First-principles data

SOGGA run on Ag2CdSiSe3Te in Cm, no. 8, +3% (100) biaxial strain, out-of-plane dimension fixed finished: E(ε) − E(0) = 15.01 meV/atom, mean biaxial stress (tension positive) = 3.075 GPa
LDA run on CoPtSi4 in P4/mmm, no. 123 finished: heat of formation = -0.56 eV atom⁻¹
r²SCAN run on B1 yttrium arsenide finished: cell volume per atom = 24.7 Å³/atom [measured: volume = 24.21 Å³/atom (diffraction)]
GGA-PBEsol run on LiNbO3-type magnesium metasilicate, under 6 GPa (remark: without LO-TO splitting) finished: maximum zone-center phonon frequency (no LO-TO splitting) = 862 cm^-1 [measured: MgSiO3 (R-3) at ambient pressure: highest zone-centre phonon = 802 cm⁻¹ (powder, 293 K, Raman spectroscopy)]